| Formula | Symmetry | System | lab value | Method | Remark | Result |
|---|---|---|---|---|---|---|
| orthorhombic MoReS2Te2 | Imm2 | - | - | r²SCAN | - | lattice constant a 7.034 angstrom; lattice parameter b 7.364 angstrom; length of lattice vector c 10.28 angstrom |
| orthorhombic TlPbI3 | Cmcm | - | - | GGA-PBEsol | - | heat of formation -0.79 eV atom⁻¹ |
| rhombohedral ordered CdGe0.5Si0.5O3 | R3 | Ga_Si center, 1 out of 4 | - | r²SCAN | - | substitutional energy 4.53 eV |
| AgTlTe | Pnma | (010) surface, 7.4 Å film | - | GGA-PBE | - | surface energy 0.19 J/m2 |
| rhombohedral PbCdSeTe(11-20) slab | R3m | 6.5 Å thick film | - | GGA-PBE | - | theoretical minimum direct energy gap 1.788 eV |
| zinc-blende GaP(110) slab | F-43m | 9.6 Å thick film | ionisation energy 6.01 eV ((110) face) | PBE0@PBE | - | valence band maximum below the vacuum level 6.10 eV |
| hexagonal NaYPd10 | P6/mmm | V_Pd^0 center (12-fold site), 36-atom simulation cell | - | GGA-PBEsol | - | density of states within about 0.4 eV of the Fermi energy 0.830 states/eV per atom |
| monoclinic ordered Ge0.5Sn0.5O2 | P21/c | - | - | SevenNet-0+D3(BJ) (machine-learned potential) | - | heat of formation -1.76 eV atom⁻¹ |
| orthorhombic ordered Hf0.5Ti0.5Si2 | Amm2 | V_Ti^0 center, 30-atom simulation cell | - | r²SCAN | - | density of states within about 0.4 eV of the Fermi energy 0.227 states/eV per atom |
| rhombohedral ordered InP0.5Sb0.5(11-20) slab | R3m | 6.7 Å thick film | - | GGA-PBE | - | theoretical minimum direct energy gap 0.670 eV |
| monoclinic ordered Li2Zr0.5Ti0.5O3 | C2 | - | - | MACE-MPA-0 (machine-learned potential) | - | arithmetic mean of the Voigt and Reuss shear moduli 71.71 GPa; E_Hill 177.8 GPa; Γ-point frequency of the computational cell's topmost phonon branch 679.2 cm^-1; excess enthalpy over a mechanical mixture of C2/c Li2ZrO3 and C2/c Li2TiO3 1.886 meV per atom; Poisson's ratio (Hill) 0.240; longitudinal wave speed cL in a polycrystal 7.473 km s⁻¹ |
| tetragonal PdF2 | - | - | - | DFT-LDA | - | density of states within about 0.2 eV of the Fermi energy 0.770 states/eV per atom |
| tetragonal ordered HgS0.5Se0.5 | P-4m2 | Se_S^0 center, 32-atom simulation cell | - | GGA-PBEsol | - | theoretical energy gap between occupied and unoccupied states 0.000 eV |
| cubic Ba2ZnMoO6 | Fm-3m | - | - | PET-OMat-S (machine-learned potential) | - | V/N 13.8 Å3/atom |
| rhombohedral AgAsS2 | R-3 | Ag_i^0 center, 24 atoms per supercell, pure elements as reference | - | GGA-PBE | doubtful: it includes the strain energy of another functional's geometry | energy of formation 1.21 eV |
| rhombohedral AuCd(11-20) slab | R-3m | 6.0 Å thick film | - | GGA-PBEsol | - | theoretical energy gap 0.00 eV |